Simulation summary

| compound | space group | method | volume V after geometry optimisation with a machine-learned force field [Å^3/atom] | E_f (MLIP energies, MLIP-relaxed geometries) [eV per atom] | MLIP energy above competing phases (MLIP-relaxed structures) [meV atom⁻¹] | measured |
|---|---|---|---|---|---|---|
| Li₂TeO₄ | No. 14 | the learned potential PET-MAD, at its own relaxed structure and not DFT's | 10.47 | -1.636 | 24 | Li2TeO4 (P4122): volume 10.82 Å³/atom (diffraction) |
| Sc4NbC2N3 | I4mm | the learned potential PET-MAD, at its own relaxed structure and not DFT's | 11.50 | -1.559 | 51 | - |
| ZnIrPa | No. 62 | the learned potential PET-MAD, at its own relaxed structure and not DFT's | 18.86 | -0.901 | -4 | - |
| ZnHfPN | No. 166 | the learned potential PET-MAD, at its own relaxed structure and not DFT's | 14.81 | -1.079 | 61 | - |
| TiNF | No. 70 | the learned potential PET-MAD, at its own relaxed structure and not DFT's | 10.43 | -2.442 | 76 | - |
| AcInGe | I41md | the learned potential PET-MAD, at its own relaxed structure and not DFT's | 28.46 | -0.550 | 76 | - |
| K2NaLaF6 | P21/c | the learned potential PET-MAD, at its own relaxed structure and not DFT's | 17.62 | -3.528 | 86 | - |
| Nb₂In₃Sc₃N₄ | No. 164 | the learned potential PET-MAD, at its own relaxed structure and not DFT's | 14.65 | -1.338 | 65 | - |